DFT (r2SCAN) predicts that hexagonal Mn3Ga [P63/mmc] (remark: not the ground state; doubtful: it includes the strain energy of another functional's geometry) has a formation energy of 0.08 eV per atom.
PBEsol+D3(BJ) predicts that AlGaInP3 [P3m1] has a hole mass (harmonic mean over directions) of 0.234 m_e.
DFT-PBEsol predicts that Hf4AgCu [C2/m] (-1% uniaxial strain along [001]) has a density of states within about 0.2 eV of the Fermi level of 0.482 states/eV per atom, an energy relative to the unstrained cell of 0.756 meV/atom and a uniaxial stress, positive in tension of -1.272 GPa.
DFT (r2SCAN) predicts that Ge7C [Amm2] has a density of 5.405 g/cm³, a mean distance to the nearest neighbour of 2.241 Å, a lattice constant a of 3.834 Å, a lattice constant b of 7.668 Å, a lattice constant c of 10.88 Å and a mean distance from the C site to its 4 nearest neighbours of 2.164 Å.
DFT-PBEsol gives ε-TaN [P-62m] a volume of 11.2 Å³ per atom. In the lab, TaN (P-62m) shows a volume of 11.34 Å³/atom (diffraction).
rev-vdW-DF2 gives HgTeWO6 [P-421m] a lattice constant a of 5.312 Å, a lattice constant c of 9.226 Å, a density of 7.758 g/cm³ and a mean distance to the nearest neighbour of 1.903 Å.
DFT-PBE gives ordered Ge0.4Si0.6 [R-3m] (biaxially strained by +3% in the (11-20) plane) a lattice constant c of 49.73 Å, a density of 3.354 g/cm³, a mean distance to the nearest neighbour of 2.436 Å, a shortest distance from Si to its first shell of neighbours of 2.417 Å, a longest distance from Si to its first shell of neighbours of 2.484 Å and a strain normal to the (11-20) plane of -1.119 %.
PET-OMAD-S (machine-learned potential) predicts that Mg3CdSe2Te2 [Pm] has a shear modulus (Hill average) of 11.47 GPa and a Young's modulus (Hill average) of 31.45 GPa.
PBE+D3(BJ) predicts that Fe2PBr [P4mm] (AFM stacking of FM (100) layers) has a volume of 17.5 Å³ per atom.
DFT-PBEsol predicts that NiSiAs [F-43m] has a volume of 14.9 Å³ per atom.
GW (G0W0@PBE) gives BaTiO3 [Amm2] (-1.6% biaxial strain in the (001) plane) a calculated smallest direct gap of 3.966 eV. As measured, unstrained BaTiO3 (P4mm) has a smallest direct gap of 3.05 eV (298 K, optical absorption).
GW (G0W0@PBE) gives ScB3N4 [P-43m] a calculated band gap of 3.92 eV.
DFT-PBE gives GaIn3As2Sb2 [P-4m2] (remark: without LO-TO splitting) a highest zone-center phonon of 206 cm⁻¹.
DFT-PBE gives RuTiSr2O6 [P4/mmm] (biaxially strained by -0.75% in the (001) plane) a density of states within about 0.2 eV of the Fermi level of 0.401 states/eV per atom, an energy relative to the unstrained cell of 1.738 meV/atom and a mean in-plane stress, positive in tension of -2.616 GPa.
DFT-PBEsol gives FeSi [P213] (on the lattice of RuSi) a magnetic moment of 0.51 μB per atom. In experiments on unstrained FeSi (phase not stated), the saturation moment per atom is 0.1 μB (5 K, disordered alloy, per Fe atom, magnetisation measurements).
DFT-PBEsol predicts that Sn3SrBa2O9 [P4/mmm] (remark: doubtful) has a hole mass (harmonic mean over directions) of 1.138 m_e.